Simulation summary

crystal & space group & system & theory & remark & volume per atom [Å³ per atom] & experimental value \\
\hline
SrCo$_2$CuO$_4$ & P4/mmm & - & DFT (r2SCAN) & doubtful & 13 & - \\
ScAgCuIn & F-43m & -2% biaxial strain in the (001) plane & r2SCAN+SOC & - & 18 & - \\
Cd3Zn4S7 & R3m & - & PET-OMat-S (machine-learned potential) & - & 23 & - \\
SnSe$_2$ & Fdd2 & - & DFT-PBEsol & - & 34 & SnSe2 (P-3m1): volume = 25.73 Å³/atom (diffraction) \\
SrMgAgSn$_2$ & F222 & - & DFT (r2SCAN) & - & 27 & - \\
Mg$_3$SeO$_2$ & Cmc2$_1$ & - & DFT (r2SCAN) & - & 15 & - \\
MgCd3HgSe5 & R3m & - & PET-OMat-S+D3(BJ) (machine-learned potential) & - & 28 & - \\
NbMnRuIr & F-43m & - & DFT-PBEsol & - & 15 & - \\